DFT results

Within SevenNet-l3i5+D3(BJ) (machine-learned potential), tetragonal Na2La2SbCl5 in I4/mmm, tetragonal (under 4 GPa) is found to have a volume of 29.4 Å³/atom.

Within PBEsol, WNbAl6 in C2/m is found to have a volume of 15.3 Å³/atom.

Within PBE, monoclinic Co3PdGe4 in Pm, monoclinic is found to have a volume of 14.2 Å³/atom.

Within PBE, IrCoNiSi6 in I4mm is found to have a volume of 13.9 Å³/atom.

Within PBEsol, tetragonal FePtNi6 in P4/mmm, tetragonal ((110) in-plane biaxial strain of -1%) is found to have a volume of 11.0 Å³/atom.

Within PET-OMat-S (machine-learned potential), tetragonal FeCo2Pd in P4mm, tetragonal is found to have a volume of 12.3 Å³/atom.

Within PBE+D3, tetragonal BaCu2S2 in I4/mmm, tetragonal is found to have a volume of 19.0 Å³/atom. When BaCu2S2 (Pnma) is measured, the volume is 19.67 Å³/atom (diffraction).

Within PBEsol, rhombohedral Ti4WC2N3 in R3m, rhombohedral is found to have a volume of 9.6 Å³/atom.

monoclinic ordered InP0.25As0.5Sb0.25 in Cm, monoclinic was studied in PBEsol, where its volume equals 29.3 Å³/atom.

Within PBE+D3(BJ), tetragonal LiYZn6P5 in I4mm, tetragonal is found to have a volume of 17.3 Å³/atom.

Within CHGNet 0.3.0 (machine-learned potential), CdSnF6 in R-3 is found to have a volume of 16.0 Å³/atom. Experiment gives CdSnF6 (R-3) a volume of 15.06 Å³/atom (diffraction).

Within EAM (force field), orthorhombic Ta4NiAl11 in C222, orthorhombic ((001) in-plane biaxial strain of -2%) (remark: doubtful: it relaxed to a cell whose proportions differ from the given one's by over 8%) is found to have a volume of 17.1 Å³/atom.

Ca6MgTl in R-3m (-1.5% biaxial strain in the (0001) plane) was studied in r2SCAN, where its volume equals 33.6 Å³/atom.

hexagonal NiSi (nickel monosilicide) in P63/mmc, hexagonal (hexagonal wurtzite as starting point) was studied in PBE, where its volume equals 15.5 Å³/atom. In experiments on NiSi (Pnma), the volume is 12.09 Å³/atom (diffraction).

Mg3Cu5O8 in Pm was studied in SevenNet-0 (machine-learned potential), where its volume equals 11.9 Å³/atom.

cubic ordered AgBr0.75Cl0.25 in Pm-3m, cubic was studied in PBEsol, where its volume equals 22.2 Å³/atom.

orthorhombic Ta3As5 in Pmmm, orthorhombic was studied in PBE, where its volume equals 17.3 Å³/atom.

tetragonal tin(II) oxide was studied in rev-vdW-DF2, where its volume equals 17.9 Å³/atom. Experiment gives it a volume of 18.13 Å³/atom (296 K, diffraction).

Within PBE, tetragonal ordered RbTa0.5Nb0.5O3 in P4/mmm, tetragonal is found to have a volume of 13.5 Å³/atom.

PbGeAs2 in R3m was studied in LDA, where its volume equals 28.7 Å³/atom.

monoclinic TiV2NbO8 in Pm, monoclinic (uniaxial strain ε = +1.5% along [001]) was studied in PBEsol, where its volume equals 16.5 Å³/atom.

Within r2SCAN, cubic potassium tetrahydridoborate in F-43m, cubic (uniaxial strain ε = -2% along [110]) is found to have a volume of 11.9 Å³/atom. In experiments on unstrained KBH4 (P42/nmc), the volume is 12.01 Å³/atom (diffraction).

HfSi2 in Fddd was studied in PBEsol, where its volume equals 15.7 Å³/atom. In the lab, HfSi2 (Cmcm) shows a volume of 16.23 Å³/atom (diffraction).

Within PBEsol, trigonal Ta2CrV2N5 in P3m1, trigonal (uniaxial strain ε = +0.5% along [0001]) is found to have a volume of 9.3 Å³/atom.

Within GFN1-xTB (tight binding), 2H-tungsten(IV) selenide is found to have a volume of 18.9 Å³/atom. As measured, WSe2 (P63/mmc) has a volume of 20.15 Å³/atom (diffraction).

Within PBE, ThCr2Si2-type BaNi2As2 is found to have a volume of 20.4 Å³/atom.

Within r2SCAN, hcp Au in P63/mmc (remark: doubtful) is found to have a volume of 17.6 Å³/atom. Measurements on Au (P63/mmc) find a volume of 17.77 Å³/atom (diffraction).

trigonal Al2Cu in P-3m1, trigonal ((11-20) in-plane biaxial strain of +3%) was studied in PBE, where its volume equals 15.3 Å³/atom. In experiments on unstrained Al2Cu (I4/mcm), the volume is 14.96 Å³/atom (diffraction).

tetragonal MoWO5 in I4mm, tetragonal (under 20 GPa) was studied in PBE, where its volume equals 13.7 Å³/atom.

Within LDA, chalcopyrite AISe ((001) in-plane biaxial strain of -1%) is found to have a volume of 26.5 Å³/atom. Measurements on unstrained AgInSe2 (I-42d) find a volume of 27.27 Å³/atom (diffraction).

alpha-ThSi2-type strontium disilicide ((001) in-plane biaxial strain of +1.5%) was studied in PET-OMAD-S (machine-learned potential), where its volume equals 22.6 Å³/atom. In the lab, unstrained SrSi2 (I41/amd) shows a volume of 22.63 Å³/atom (diffraction).

Within MACE-MPA-0 (machine-learned potential), orthorhombic InAg3O2 in Pmma, orthorhombic is found to have a volume of 19.3 Å³/atom.